Computed values

| compound | symmetry | case | method | calculated band gap [eV] | observed |
|---|---|---|---|---|---|
| Ru2Ba2N3F3 | Fmm2, #42 | -1.6% uniaxial strain along [100] | DFT (PBE) | 0.0 | - |
| ZnMgO2 | P3m1, #156 | -1% uniaxial strain along [0001] | DFT (PBE) | 1.7 | ZnMgO2 (alloy, P63mc): band gap = 4.5 eV (film) |